Simulation summary

Within r²SCAN+rVV10, monoclinic In15Ge16ReTe48 (C2) is found to have a cell volume per atom of 31.7 A^3/atom.

orthorhombic Cu8Cd4Sn3TaTe8Se8 (Imm2) was studied in r²SCAN+rVV10, where its cell volume per atom equals 26.7 A^3/atom.

Experiment gives Lu2O3 (Ia-3) a volume of 14.04 Å³/atom (diffraction). bixbyite Lu2O3 was studied in DFT (r2SCAN), where its cell volume per atom equals 13.9 A^3/atom.

Within hybrid DFT (HSE06), monoclinic Cd2Ti3O8 (C2/m) is found to have a cell volume per atom of 12.0 A^3/atom.

Within r²SCAN+rVV10, tetragonal Zn2TeS (I-42d) is found to have a cell volume per atom of 23.4 A^3/atom.

As measured, ZnRh2O4 (Fd-3m) has a volume of 11.12 Å³/atom (diffraction). Within DFT (r2SCAN), cubic ZnRh2O4 (Fd-3m) is found to have a cell volume per atom of 11.1 A^3/atom.

AgHg2AlS4 (I-42m) was studied in hybrid DFT (HSE06), where its cell volume per atom equals 23.6 A^3/atom.

Within DFT (r2SCAN), trigonal Ca24RhRu5O36 (P-3) is found to have a cell volume per atom of 12.7 A^3/atom.

monoclinic Mn5Ga6 (C2/m) was studied in DFT (r2SCAN), where its cell volume per atom equals 15.0 A^3/atom.

Within DFT (r2SCAN), orthorhombic MgHf3N4 (Cmmm) is found to have a cell volume per atom of 11.3 A^3/atom.

Within hybrid DFT (HSE06), orthorhombic La3SnN2 (Pmmn) is found to have a cell volume per atom of 25.5 A^3/atom.

tetragonal TaMoB (P4/mbm) was studied in DFT (r2SCAN), where its cell volume per atom equals 12.9 A^3/atom.

Within DFT (r2SCAN), tetragonal Ti2Zn2Al (I4/mmm) is found to have a cell volume per atom of 15.3 A^3/atom.

In the lab, La (Fm-3m) shows a volume of 37.13 Å³/atom (diffraction). Within DFT (r2SCAN), La (Im-3m) (no spin) is found to have a cell volume per atom of 38.3 A^3/atom.

Within DFT (r2SCAN), hexagonal LaRh6GaGe3 (P-6m2) is found to have a cell volume per atom of 15.8 A^3/atom.

Within DFT (r2SCAN), Ni2Pd13 (P-1) is found to have a cell volume per atom of 14.5 A^3/atom.

When Ba2ZnAs2 (Ibam) is measured, the volume is 30.14 Å³/atom (200 K, diffraction). orthorhombic Ba2ZnAs2 (Ibam) was studied in r²SCAN+rVV10, where its cell volume per atom equals 30.2 A^3/atom.

orthorhombic Cu4S3I (Pmn21) was studied in r²SCAN+rVV10, where its cell volume per atom equals 19.1 A^3/atom.

Y3Ga3Si (Imm2) was studied in DFT (r2SCAN), where its cell volume per atom equals 22.1 A^3/atom.

When V2O5 (Pmmn) is measured, the volume is 12.91 Å³/atom (diffraction). Within r²SCAN+U, orthorhombic V2O5 (Pmmn) is found to have a cell volume per atom of 12.8 A^3/atom.

Within DFT (r2SCAN), monoclinic CaZr4Te2Se6 (C2/m) is found to have a cell volume per atom of 28.2 A^3/atom.

Within DFT (r2SCAN), monoclinic KBaGdMo3O12 (C2) is found to have a cell volume per atom of 15.2 A^3/atom.

Within hybrid DFT (HSE06), rhombohedral Hg2NiTeO6 (R-3) is found to have a cell volume per atom of 11.8 A^3/atom.

NiIn31Te16S32 (Cm) was studied in r²SCAN+rVV10, where its cell volume per atom equals 30.7 A^3/atom.